r2SCAN meta-GGA predicts that KNaSO₄ (P3̄m1, no. 164) has a calculated energy band gap of 6.12 eV. r2SCAN meta-GGA gives Ca₃Al₂Te₂O₁₂ (P1, no. 1) a ΔHf of -2.44 eV/atom. r2SCAN meta-GGA predicts that Sc3OsAl3Si2 (P-62m) has a ρ of 4.98 g/cm³, a ΔE vs. competing phases of -49 meV per atom, a cohesive energy of 5.26 eV/atom and a density of states at the Fermi level of 0.21 per eV per atom. GGA-PBE predicts that B4C (Cm) has a net magnetic moment μ of 0.00 μB per atom. HSE06 hybrid DFT predicts that collinsite (Ca₂Mg(PO₄)₂·2H₂O) has a ΔHf of -2.35 eV/atom. GGA-PBE predicts that Ti3Co (Pm-3n) has a net magnetic moment μ of 0.00 μB per atom. GGA-PBE gives Bi₂Sn₂Sb₂Te₂Se₃ (R3̄m, no. 166) a ρ of 6.69 g/cm³, a ΔE vs. competing phases of 9 meV per atom, a cohesive energy of 2.97 eV/atom and a density of states at the Fermi level of 0.038 per eV per atom. GGA-PBE predicts that Sc3Pt3AlSi2 (P-62m) (compare: mixture) has an equilibrium volume V0 (GGA-PBE) of 16.71 Å³/atom and a PBE formation energy of -1.160 eV/atom. r2SCAN meta-GGA predicts that CsNF6 (R-3m) has a mean atomic volume of 16.0 Å³/atom. r2SCAN+U gives Li₂₃Mn₁₁SbO₃₆ (C2, no. 5) a mean atomic volume of 8.4 Å³/atom. r2SCAN meta-GGA predicts that SrCd2I6 (P-3m1) has a ΔHf of -1.11 eV/atom. GGA-PBE predicts that InS (C2/c, no. 15) has a mean atomic volume of 28.2 Å³/atom. In the lab, InS (Pnnm) shows a volume of 23.29 Å³/atom (diffraction). HSE06 hybrid DFT gives Li₁₅Lu₁₆AuO₃₂ (Pmm2, no. 25) a ΔHf of -2.95 eV/atom. r2SCAN+rVV10 gives Be₃CrO₅H (P3̄m1, no. 164) a mean atomic volume of 7.4 Å³/atom. r2SCAN meta-GGA predicts that TiTe₂O₆ (P2₁/c, no. 14) has a ρ of 5.60 g/cm³ and a cohesive energy of 4.64 eV/atom. HSE06 hybrid DFT predicts that Ag₃P₁₁ (Cm, no. 8) has a calculated Eg^dir of 1.86 eV. r2SCAN+U predicts that La2NiCoO6 (R-3) has a ρ of 7.13 g/cm³ and a ΔE vs. competing phases of -15 meV per atom. r2SCAN meta-GGA gives Y2BeB3 (P6/mmm) a ρ of 4.60 g/cm³, a ΔE vs. competing phases of 60 meV per atom, a cohesive energy of 5.55 eV/atom and a density of states at the Fermi level of 0.28 per eV per atom. GGA-PBE predicts that Sc₂Mo₄Al₃B₆ (R3̄m, no. 166) has a ρ of 5.51 g/cm³, a ΔE vs. competing phases of -30 meV per atom, a cohesive energy of 6.02 eV/atom and a density of states at the Fermi level of 0.54 per eV per atom. r2SCAN meta-GGA gives Co3Rh (P63/mmc) a mean atomic volume of 11.7 Å³/atom. GGA-PBE predicts that CaMnSn (P4/nmm) has a maximum on-site magnetic moment of 3.66 μ_B, a magnetization of 0.00 T, an abs((N_↑ − N_↓)/(N_↑ + N_↓)) at EF of 0.0 % and an energy of the lowest non-ferromagnetic order relative to the ferromagnetic state of -222 meV per magnetic atom. r2SCAN meta-GGA predicts that GdNi₂Si (Cmcm, no. 63) has a ρ of 7.92 g/cm³, a ΔE vs. competing phases of 3 meV per atom, a cohesive energy of 5.16 eV/atom and a density of states at the Fermi level of 0.67 per eV per atom. r2SCAN+U gives NiMnOF₂ (P1̄, no. 2) a maximum on-site magnetic moment of 4.06 μ_B, a magnetization of 0.60 T and an energy of the lowest non-ferromagnetic order relative to the ferromagnetic state of -53 meV per magnetic atom. r2SCAN+rVV10 predicts that half-Heusler FeTiTe has a ρ of 7.77 g/cm³, a ΔE vs. competing phases of 130 meV per atom and a cohesive energy of 4.55 eV/atom.